First-principles data

Task: estimate the r²SCAN+rVV10 result for chalcopyrite CdSb2Si.
Answer: elastic shear modulus 26 GPa and Young's modulus 67 GPa

Task: estimate the r2SCAN result for Cu2MnSiS4 (I-4).
Answer: maximum atomic magnetic moment μ_max 4.12 Bohr magnetons, μ_0M 0.00 T and energy advantage of parallel spin alignment over the best alternative arrangement -8 meV per magnetic atom
When Cu2MnSiS4 (Pmn21) is measured, the ordered moment is 4.1 μB (for Mn, give or take 0.1, at 2 K, by neutron diffraction, on a powder).